Computed values

Formula; Symmetry; Method; Cell length a [Å]; b-axis lattice constant [Å]; c [Å]; lab value
dicobalt silicide; Pnma, no. 62; HSEsol; 4.796; 3.755; 7.001; a = 4.918, b = 3.738, c = 7.109 Å (diffraction, on the paper's own axes)